Calculated properties

Task: estimate the hybrid DFT (HSE06) result for CaCu2GaSi [I4mm, No. 107] (on the lattice of CaRh2GaSi).
Answer: calculated electronic band gap 0.00 eV

Task: estimate the SevenNet-l3i5 (machine-learned potential) result for YScNi4Ga2 [P-6m2].
Answer: bulk modulus B_0 119 GPa

Task: estimate the DFT (PBEsol) result for Br3CdCl3RbSb [P1, No. 1].
Answer: volume per atom 34.6 Å³/atom

Task: estimate the optB86b-vdW result for Ba2O5Y2 [C2/m, No. 12].
Answer: orientationally averaged effective hole mass (harmonic average) 1.371 mₑ

Task: estimate the r²SCAN+SOC result for In3Al2Sb3As2 [R3m] (at 1.5 GPa).
Answer: average DOS within approximately ±0.2 eV of the Fermi level 0.015 states/eV per atom

Q: What does DFT (r2SCAN) give for CdZn2STe2 [C222]?
A: The lattice constant a is 4.224 Å, the b-axis lattice constant is 7.236 Å, the c lattice constant is 9.706 Å, the mass per unit volume is 5.938 g cm⁻³ and the mean nearest-neighbour distance is 2.601 Å.

Task: estimate the DFT (r2SCAN) result for Al3AsSb2 [P3m1, No. 156].
Answer: second-order elastic constant C13 31.06 GPa, second-order elastic constant C33 123.7 GPa, second-order elastic constant C44 31.32 GPa, VRH Poisson's ratio 0.256, Vickers hardness H_V from an empirical formula 5.334 GPa and polycrystalline longitudinal sound velocity 5.154 km s⁻¹

Q: What does DFT (r2SCAN) give for BaNb2O8Ti [C2/m, No. 12]?
A: The orientationally averaged effective hole mass (harmonic average) is 2.409 mₑ.

Task: estimate the SOGGA result for F6MgTi [Fm-3m, No. 225].
Answer: ΔH_f -3.46 eV/atom

Q: What does DFT (r2SCAN) give for Ti2NbIr [Ama2]?
A: The average DOS within approximately ±0.2 eV of the Fermi level is 0.958 states/eV per atom.

Q: What does DFT (PBEsol) give for stannite CdCu2S4Sn [I-42m, No. 121] (+2.4% uniaxial strain along [100])?
A: The energy relative to the unstrained structure is 1.582 meV per atom and the uniaxial stress σ (positive in tension) is 1.050 GPa.

Q: What does DFT (PBEsol) give for S2Ti [Pca21, No. 29] (on the lattice of HfS2)?
A: The calculated electronic band gap is 0.33 eV.
Experiment gives S2Ti (P-3m1) a band gap of 0.3 eV (give or take 0.1, an indirect gap, at an unstated temperature, by angle-resolved photoemission, on a nearly stoichiometric sample).